DFT results

At the LDA level, Lu<sub>2</sub>ScAu<sub>2</sub> (space group No. 127) shows a volume of 21.4 Å³ per atom. According to HSEsol, Ba<sub>2</sub>Al<sub>6</sub>Se<sub>11</sub> (space group No. 1) has a net moment of 0.00 μB per atom. At the HSE06 level, BaSiS<sub>3</sub> (space group No. 19) shows a theoretical least direct gap of 4.35 eV. According to r²SCAN+rVV10, Rb<sub>3</sub>Mo<sub>7</sub>S<sub>14</sub>F<sub>3</sub> (space group No. 146) (spin-paired calculation) has a density of 4.16 g/cm³ and a cohesive energy of 4.68 eV/atom. At the r²SCAN+rVV10 level, KMg<sub>4</sub>As<sub>3</sub> (space group No. 166) shows a volume of 24.8 Å³ per atom. At the r²SCAN+rVV10 level, Tl<sub>2</sub>SbAsO<sub>6</sub> (space group No. 163) shows a net moment of 0.00 μB per atom. At the r²SCAN+rVV10 level, Pb(AsF6)F2 (space group C2/m) shows a net moment of 0.00 μB per atom. According to r²SCAN linear response, Monte Carlo, TlPdF3 (space group Pm-3m) has a Néel temperature by linear response of 771 K. At the r2SCAN level, Rb<sub>2</sub>PbTa<sub>2</sub>O<sub>7</sub> (space group No. 139) shows a net moment of 0.00 μB per atom. At the HSE06 level, CsCuThSe<sub>3</sub> (space group No. 63) shows a theoretical band gap of 2.54 eV. At the r2SCAN level, BaF<sub>2</sub> (space group No. 136) shows a net moment of 0.00 μB per atom. According to PBE, U<sub>2</sub>NiSb<sub>4</sub> (space group No. 115) has a volume of 24.3 Å³ per atom. At the HSE06 level, WIrGa (space group No. 216) shows a theoretical band gap of 0.15 eV. According to r²SCAN+D4, LiOH·4H<sub>2</sub>O (space group No. 8) has a volume of 7.0 Å³ per atom. According to LDA, Mn2CuGa (space group P4/nmm) (compare: mixture) has a volume in LDA of 11.41 Å³ per atom, a formation energy in LDA of 0.022 eV per atom and a largest moment on an atom in LDA of 2.10 μB. According to optB86b-vdW, PdSi<sub>2</sub>S<sub>5</sub> (space group No. 8) has a density of 3.07 g/cm³ and an energy above competing phases of 23 meV/atom. According to PBE force theorem, Monte Carlo, CoF3 (space group C2/c) (transition: Néel) has a Néel temperature by the force theorem of 217 K. Experimentally, CoF3 (perovskite) has a Néel temperature of 460 K. At the r²SCAN+U level, FeV2SbO8 (space group Imm2) shows an energy of formation of -2.07 eV per atom. At the r2SCAN level, MnHg<sub>7</sub>O<sub>2</sub> (space group No. 12) shows a largest atomic moment of 2.90 μB and a lead of parallel spins over the best other order of -9.7 meV per magnetic atom. At the HSE06 level, CaCO<sub>3</sub> (space group No. 154) shows a volume of 12.2 Å³ per atom. In experiments on CaCO3 (R-3c), the volume is 12.27 Å³/atom (diffraction). According to r²SCAN+rVV10, Tl<sub>2</sub>PtS<sub>2</sub> (space group No. 55) has a density of 9.38 g/cm³, an energy above competing phases of 21 meV/atom and a cohesive energy of 3.85 eV/atom. According to r2SCAN, UCoGa<sub>5</sub> (space group No. 123) (spin-paired calculation) has a theoretical band gap of 0.00 eV. Measurements on UCoGa5 (P4/mmm) find a band gap of 0 eV (a metal, no gap). According to the RPA on formation and cohesion (on PBEsol's orbitals), LiInSi2O6 (space group C2/c) (remark: from fcc In) has a formation energy by the RPA of -2.63 eV per atom. At the r²SCAN+rVV10 level, WXeBr<sub>6</sub> (space group No. 15) (spin-paired calculation) shows a bulk modulus of 10 GPa. According to r²SCAN+U, Pb<sub>2</sub>Mn<sub>2</sub>CrO<sub>9</sub> (space group No. 2) (remark: the magnetic order is undecided) has a net moment of 0.43 μB per atom. At the diffusion Monte Carlo on cohesion (with LDA's fixed nodes) level, MgB<sub>7</sub> (space group No. 74) shows a cohesive energy by diffusion Monte Carlo of 5.59 eV per atom. At the r²SCAN+rVV10 level, NdMnB<sub>2</sub>O<sub>8</sub> (space group No. 2) (remark: 4f moments left out) shows a net moment of 0.00 μB per atom. According to r²SCAN+U, Co<sub>2</sub>F<sub>7</sub> (space group No. 2) has an energy of formation of -1.86 eV per atom. According to HSE06, Sr<sub>2</sub>Ge<sub>3</sub>O<sub>8</sub> (space group No. 2) has an energy of formation of -2.20 eV per atom. According to HSEsol, K2AgI3 (space group Pnma) has a theoretical band gap of 3.64 eV. According to r2SCAN, LiBPO<sub>4</sub>F (space group No. 9) has a volume of 11.0 Å³ per atom. At the PBE level, Cs<sub>2</sub>AgFeF<sub>6</sub> (space group No. 225) shows an energy of formation of -2.25 eV per atom.